| formula | space group | case | functional | result | measured |
|---|---|---|---|---|---|
| MoN | I4/mmm | - | PBE+D2 | DOS within ~0.2 eV of EF 0.478 states/eV per atom | - |
| DyNi10Si2 | P4/nmm | - | DFT-PBE | lattice constant a 8.158 Å; lattice parameter c 4.664 Å | a = 8.183, c = 4.66 Å (diffraction) |
| Si4CGe3 | Amm2 | under uniaxial strain of +1.5% in the [100] direction | GFN1-xTB (tight binding) | V/N 20 Å³ per atom | - |
| W2S3Te | Pmc21 | under uniaxial strain of -3.6% in the [100] direction | HSE06@PBE | calculated E_gap 1.3 eV | - |
| BBiO4 | I-4 | - | DFT-PBEsol | static εr 13 | - |
| Hf2ZrVO8 | Cmmm | -3.6% biaxial strain in the (001) plane | PBEsol+U | calculated E_gap 1.5 eV | - |
| MgHg2ZnSe4 | C2 | - | SevenNet-l3i5 (machine-learned potential) | V/N 28 Å³ per atom | - |
| Ba3HfTi2O9 | P4/mmm | - | DFT-PBE | V/N 14 Å³ per atom | - |